Computed values

formula; space group; case; theory; computed bandgap energy [eV]; experiment
Hg6Se4TeS; No. 8; -; PBEsol; 0.00; -
Zr3Ga; P63/mmc; -; LDA; 0.00; -
pyrochlore Ta2Cd2O7; -; -; DD-r2SCANH; 4.24; band gap 3.35 eV
Ca2SrNAs; No. 123; lattice parameters set to SrCa2NSb values; DD-r2SCANH; 1.32; -
NbLaO4; No. 141; -; HSE06; 5.82; NbLaO4 (C2/c): optical gap 4.35 eV (from a fit that allows for excitons, at an unstated temperature, by diffuse reflectance, on a powder)
YNaS2; P2/m; -; HSE06; 3.37; YNaS2 (R-3m): optical gap 4.01 eV (at room temperature, from photoluminescence excitation spectra, on an Eu-doped single crystal)
SnGe2Si3N8; R-3m; -; HSE06; 3.30; -
In2CaAs2; No. 166; -; HSE06; 0.37; -